DFT results

When HfTaN (P4/nmm) is calculated with HSEsol, the calculated band gap is 0.0 eV.
When orthorhombic Cu₂AgPS₄ (Pmn2₁) (+2.4% uniaxial strain parallel to [010]) is calculated with evGW@r²SCAN, the calculated band gap is 2.2 eV.
When orthorhombic ZnCaBa₂ (Cmm2) is calculated with r²SCAN+SOC, the calculated band gap is 0.0 eV.
We ran HSE06 on Mg3Cu4Al (P4/mmm) and found that its calculated band gap is 0.0 eV.
We ran HSE06 on tetragonal AgRb₅SOTe (P4mm) and found that its calculated band gap is 2.6 eV.
We ran HSE06 on orthorhombic Al₃Rh (Cmcm) and found that its calculated band gap is 0.0 eV.
We ran PBEsol on K4AuCl3 (Pm-3m) and found that its calculated band gap is 3.8 eV.
We ran PBEsol on NbMo2Pt (P4/mmm) and found that its calculated band gap is 0.0 eV.
When wurtzite MgSe (P63mc) is calculated with GLLB-SC, the calculated band gap is 5.0 eV. Experimentally, MgSe (zinc blende, F-43m) has a band gap of 4.05 eV (300 K).
When tetragonal zinc germanium phosphide (P-4m2) (ε_biax = +3% in the (001) plane, all other strains zero) is calculated with HSE06, the calculated band gap is 0.8 eV. Experiment gives unstrained ZnGeP2 (I-42d) a band gap of 2.0 eV (single crystal, absorption edge and electroreflectance).
When AgNi2Ga (P4/mmm) (on the lattice of PdNi2Ga) is calculated with HISS (remark: doubtful: it relaxed to a cell whose proportions differ from the given one's by over 8%), the calculated band gap is 0.0 eV.
When rhombohedral AlInS₃ (R3c) (-1.5% uniaxial strain parallel to [0001]) is calculated with HSE06, the calculated band gap is 2.6 eV.
When rhombohedral TlRb₂CsCl₆ (R3) is calculated with HISS, the calculated band gap is 4.6 eV.
We ran HSE06 on hexagonal AuNb₂C (P6₃/mmc) and found that its calculated band gap is 0.0 eV.
When BeAl2SiN4 (I-42m) is calculated with HSE06, the calculated band gap is 4.7 eV.
When orthorhombic Mo₃Nb₂Hf (Cmmm) is calculated with HSE06, the calculated band gap is 0.0 eV.
When tetragonal Mo₅Ru₂Nb (I4/mmm) is calculated with HISS, the calculated band gap is 0.0 eV.
When tetragonal Mo₂W (P4/mmm) is calculated with r²SCAN, the calculated band gap is 0.0 eV.
When tetragonal Sn₂MnCr₃ (P4mm) is calculated with HSE06, the calculated band gap is 0.0 eV.
We ran PBEsol on rhombohedral Al₃In₅As₈ (R3m) (at the lattice parameters of In₅Al₃P₈) and found that its calculated band gap is 0.6 eV.
When tetragonal ZnHgSe₂ (I-42d) is calculated with HSE06, the calculated band gap is 0.9 eV.
When MgHgZn2Te4 (P3m1) (-3% biaxial strain in the (0001) plane) is calculated with HSE06, the calculated band gap is 1.3 eV.
We ran HSE06 on hexagonal SnCrO₂ (P6₃/mmc) (under biaxial strain of +1.5% in the (11-20) plane) and found that its calculated band gap is 0.0 eV.
We ran GLLB-SC on rhombohedral AlInN₂ (R3m) (under biaxial strain of +1.6% in the (10-10) plane) and found that its calculated band gap is 1.6 eV. As measured, Al0.5In0.5N (alloy, wurtzite, P63mc) has an optical gap of 2.56 eV (film, sputtered on sapphire, degenerate n-type 10^20-10^21 cm-3, Burstein-Moss shifted).
We ran r²SCAN on MoV2TaC4 (Pmm2) and found that its calculated band gap is 0.0 eV.
When HgZn4Se4Te (Imm2) is calculated with TM, the calculated band gap is 0.5 eV.
When MnFePtGa (F-43m) (on the lattice of MnFeNiGa) is calculated with HSE06, the calculated band gap is 0.0 eV.
We ran PBEsol on trigonal Mg₂SrF₆ (P-31m) and found that its calculated band gap is 7.0 eV.
When monoclinic NbLaS₄ (C2/c) is calculated with evGW0@r²SCAN, the calculated band gap is 1.3 eV.
When tetragonal ScNaGeO₄ (I-4) is calculated with HSE06, the calculated band gap is 5.7 eV.
We ran PBEsol on tetragonal YSm₃O₄Br₄ (I4mm) and found that its calculated band gap is 0.0 eV.
We ran r²SCAN on CrVO4-type GaPO4 (Cmcm) (on the lattice of AlPO4) and found that its calculated band gap is 4.5 eV. As measured, unstrained GaPO4 (P3121) has a band gap of 7.1 eV.